DFT results

According to r²SCAN, Ni₃RhSe₆ [R3] has a Rh-site Vzz of 0.19 ×10²¹ V/m² and an EFG asymmetry parameter η at the Rh site of 0.00.
At the r²SCAN level, Ca2GaRuO6 [P21/c] shows an elastic constant C46 of -4.9 GPa.
According to r²SCAN, La₃RuPt₂Sn₃ [P-62m] has an elastic constant C11 of 145 GPa, an elastic constant C12 of 66.9 GPa, an elastic constant C13 of 81.5 GPa, an elastic constant C33 of 168 GPa and an elastic constant C44 of 47.0 GPa.
At the r²SCAN level, Sr4Ta2O9 [P21/c] shows an electron band mass of 1.10 m0.
At the HSE06 level, U₂H₂I₃Br [P3m1] shows a calculated band gap of 1.92 eV.
According to r2SCAN+rVV10, C₈H₄N₂O₂ [P2₁/c] has an average volume per atom of 9.7 A^3/atom. Experimentally, it has a volume of 10.21 Å³/atom (173 K, diffraction).
According to r2SCAN+U, Sr4FeRuO8 [Cmmm] has a rate of change of the band gap with pressure of -14.2 meV/GPa, a calculated derivative of the band gap with respect to ln V of 1.86 eV, a calculated dE_g^dir/d ln V of 1.78 eV, a relative change in magnetic moment per unit volumetric strain, (dM/M)/(dV/V) of 0.13 and a bulk modulus under hydrostatic loading of 131 GPa.
According to HSE06, KCuC₂ [P4₂/mmc] has a calculated lowest direct bandgap of 3.09 eV and a calculated Eg (with SOC) of 3.06 eV.